In experiments on La2CdS4 (Th3P4 type, I-43d), the band gap is 2.6 eV. WC gives La2CdS4 (Fd-3m) a calculated min. direct gap of 1.019 eV.
As measured, CdSnO3 (Pnma) has an optical gap of 3.0 eV (at an unstated temperature). DFT (PBEsol) gives cadmium metastannate (R32, #155) a calculated min. direct gap of 0.589 eV.
HSE06+D3 gives Li2TeCl6 (P-31m, #162) (+4.5% strain applied along the [1-100] axis) a calculated min. direct gap of 3.492 eV, an energy difference ΔE with respect to the unstrained lattice of 4.731 meV per atom and a uniaxial stress (tension positive) of 1.404 GPa.
r2SCAN+D3(BJ)+SOC predicts that C6H3I3 (C2/c, #15) has a calculated min. direct gap of 2.630 eV.
N12-SX gives W3Se2Te4 (P-6m2, #187) (biaxially strained by -1% in the (0001) plane) a calculated min. direct gap of 0.828 eV.
HSE12s gives NaBeAs (P63/mmc) (-2% biaxial strain in the (10-10) plane) a calculated min. direct gap of 2.262 eV.
hybrid DFT (HSE06) gives Cu2HgTiS4 (I-42m) (+2.25% uniaxial strain along [100]) a calculated min. direct gap of 1.465 eV, a direction-averaged hole mass mh (harmonic mean) of 0.790 m_e, an energy difference ΔE with respect to the unstrained lattice of 1.068 meV per atom and a uniaxial stress (tension positive) of 0.893 GPa.
r2SCANh predicts that Ag15P4S16Cl3 (I-43d, #220) has a calculated min. direct gap of 2.498 eV.
revPBE0 predicts that Hg3Zn5S6Te2 (P3m1) (+0.5% uniaxial strain along [0001]) has a calculated min. direct gap of 1.264 eV, an energy difference ΔE with respect to the unstrained lattice of 0.178 meV per atom and a uniaxial stress (tension positive) of 0.464 GPa.
PBE0 gives YLu2TaO7 (Cmcm) a calculated min. direct gap of 5.801 eV.
In experiments on CuCNS (rhombohedral beta-CuCNS, R3m), the smallest direct gap is 3.84 eV (film, UV-vis absorption). LMBJ gives 3R-CuCNS a calculated min. direct gap of 3.539 eV.
DFT (LDA) gives Li4SnSiS6 (P1, #1) (+1.5% strain applied along the [100] axis) a calculated min. direct gap of 2.326 eV.
AK13 predicts that Al7PAs2Sb4 (R3m, #160) has a calculated min. direct gap of 1.344 eV.
TPSSh gives ZnN6 (C2, #5) a calculated min. direct gap of 4.498 eV and a median photon energy hν for optical transitions of 6.851 eV.
In experiments on unstrained CuAlSe2 (I-42d), the band gap is 2.67 eV (295 K). DD-r2SCANH predicts that chalcopyrite CuAlSe2 (I-42d) (+1.5% biaxial strain in the (100) plane) has a calculated min. direct gap of 2.292 eV.
DFT (PBEsol) gives Sr10N4SeS3 (P1) a calculated min. direct gap of 0.869 eV.
PBEsol+D3 gives SrLa2Te2F4 (I4/mmm, #139) a calculated min. direct gap of 0.806 eV.
hybrid DFT (HSE06) predicts that InAl2As2Sb (Cm, #8) has a calculated min. direct gap of 1.516 eV and a direction-averaged hole mass mh (harmonic mean) of 0.191 m_e.
r2SCAN0 predicts that Mg3Hg3Se4Te2 (P3m1, #156) has a calculated min. direct gap of 1.222 eV.
DSH gives MgAl2O4 spinel (Fd-3m) (+0.75% uniaxial strain along [111]) a calculated min. direct gap of 8.955 eV and a median photon energy hν for optical transitions of 16.80 eV.
r2SCAN+D3(BJ) predicts that PbZnTe2 (R3m, #160) (biaxially strained by +1% in the (0001) plane) has a calculated min. direct gap of 1.012 eV.
N12 predicts that Tl2Al3P3S3 (Pmm2) has a calculated min. direct gap of 0.836 eV.
GLLB-SC gives Sn5GeN8 (R-3m) a calculated min. direct gap of 1.174 eV.
HSE06+D3 gives W2SSe2Te (P3m1, #156) (biaxially strained by +0.8% in the (0001) plane) a calculated min. direct gap of 1.162 eV, an energy difference ΔE with respect to the unstrained lattice of 1.799 meV per atom and a mean biaxial stress (tension positive) of 1.863 GPa.